CuNi2 [C2/c] by r2SCAN+rVV10 -> calculated electronic band gap 0.00 eV
Zn6Ag2Ir [C2/m] by DFT-PBEsol -> calculated electronic band gap 0.00 eV
ordered In0.75Ga0.25P [Pm-3m] by MN12-SX -> calculated electronic band gap 0.00 eV; vs experimental value: In0.75Ga0.25P (P63mc): band gap = 1.6 eV (nanostructure, 10 K, photoluminescence assigned to band-to-band emission)
Cs2CaCdI6 [P-3m1], (10-10) surface, 7.1 Å film by DFT (LDA) -> calculated electronic band gap 2.57 eV
Sc2CaO4 [Cmcm] by PBE0-1/3 -> calculated electronic band gap 6.13 eV
Zr2Lu2O7 [C2/m], (110)-oriented surface, film thickness 16.3 Å by DFT-r2SCAN -> calculated electronic band gap 3.94 eV
NiPd3Fe2 [C2/m], (100)-oriented surface, film thickness 3.9 Å by DFT-HSE06 -> calculated electronic band gap 0.00 eV
BiMgCa [I4/mmm], (100)-oriented surface, film thickness 6.8 Å by DFT-r2SCAN -> calculated electronic band gap 0.00 eV
PbPd2Sc [Fm-3m], (110)-oriented surface, film thickness 7.0 Å by DFT (LDA) -> calculated electronic band gap 0.00 eV
AuKTe2 [P4/mbm], (100)-oriented surface, film thickness 8.0 Å by WC -> calculated electronic band gap 0.99 eV
IrSc2Mg [Fm-3m], (110)-oriented surface, film thickness 9.4 Å by BLYP -> calculated electronic band gap 0.00 eV
ordered In0.25Ga0.75As [Pm-3m] by DFT-HSE06 -> calculated electronic band gap 0.00 eV; vs experimental value: In0.25Ga0.75As (alloy, F-43m): band gap = 1.18 eV (film, strained on GaAs, optical measurement)
Mn5FeCo6 [Cmmm], (010) surface, 11.9 Å film by DFT-PBEsol -> calculated electronic band gap 0.00 eV
Co3FeSc4, slab cut parallel to the (100) plane, t_film ≈ 9 Å, surface ∥ parent {110}_cubic, outermost Co → Ni by DFT-HSE06 -> calculated electronic band gap 0.00 eV
Pd2Cr3 [I4/mmm], (110)-oriented surface, film thickness 7.8 Å by DFT (LDA) -> calculated electronic band gap 0.00 eV
Sn2AuCo3 [P-3m1], (10-10)-oriented surface, film thickness 3.7 Å by DFT (LDA) -> calculated electronic band gap 0.00 eV
Ba4Mg5La [P4/mmm], (110) surface, 11.8 Å film by DFT-HSE06 -> calculated electronic band gap 0.00 eV
Zn4Cd2STe4Se [Cm] by GW (G0W0@r2SCAN) -> calculated electronic band gap 1.57 eV
CaCsHCl2 [P4/mmm] by HISS -> calculated electronic band gap 5.28 eV
monoclinic Lu2O3, (100)-oriented surface, film thickness 4.5 Å by HISS -> calculated electronic band gap 4.77 eV; vs experimental value: bulk Lu2O3 (Ia-3): band gap = 5.5 eV
tetragonal HfSrO3 by QSGW -> calculated electronic band gap 7.22 eV; vs experimental value: HfSrO3 (cubic perovskite, Pm-3m): band gap = 6.1 eV
Nb4Sr3Ba2O15 [P3m1] by r2SCAN0 -> calculated electronic band gap 5.25 eV
BaZrO3 [R-3c], (10-10) surface, 3.4 Å film by DFT-HSE06 -> calculated electronic band gap 4.95 eV; vs experimental value: bulk BaZrO3 (Pm-3m): band gap = 5.1 eV (powder, UV-vis diffuse reflectance)
TaIr [P4/mmm], (110) surface, 8.1 Å film by DFT-HSE06 -> calculated electronic band gap 0.00 eV